Computed values

TiSn2Se6 (C2/m) was studied in rVV10, where its volume equals 25.7 Å³ per atom.
When CoSn2 (I4/mcm) is measured, the volume is 18.42 Å³/atom (diffraction). cobalt distannide (Fm$\bar{3}$m, cubic) was studied in r²SCAN+rVV10+SOC, where its volume equals 19.0 Å³ per atom.
Within AM05, strontium nickel ruthenium germanide (SrNiRuGe$_2$) (I$\bar{4}$m2, tetragonal) is found to have a volume of 18.0 Å³ per atom.
Within LDA, Hf4CO3 (P4/mmm) is found to have a volume of 11.3 Å³ per atom.
Within GGA-PBEsol, Au$_3$SbSeTe$_3$ (R3m, rhombohedral) is found to have a volume of 25.2 Å³ per atom.
CoIr2Si6 (P-3m1) was studied in SCAN, where its volume equals 14.2 Å³ per atom.
Within PET-OMat-S (machine-learned potential), intermetallic Mg$_3$Ni$_2$Cu (Cmmm, orthorhombic) is found to have a volume of 14.5 Å³ per atom.
CsAsTe$_2$ (R3m, rhombohedral) was studied in GGA-PBEsol, where its volume equals 34.3 Å³ per atom.
cesium selenide (CsSe) (P$\bar{6}$m2, hexagonal) was studied in r²SCAN, where its volume equals 44.5 Å³ per atom.
Within r²SCAN+rVV10, AgIn$_2$AsS$_2$ (I$\bar{4}$m2, tetragonal) (under an applied pressure of 4 GPa) is found to have a volume of 24.1 Å³ per atom.
Within GGA-PBEsol, BaMg3La2 (P4/mmm) (-1.5% uniaxial strain along [110]) is found to have a volume of 32.4 Å³ per atom.
B20 PtAl (P213) was studied in r²SCAN, where its volume equals 14.5 Å³ per atom.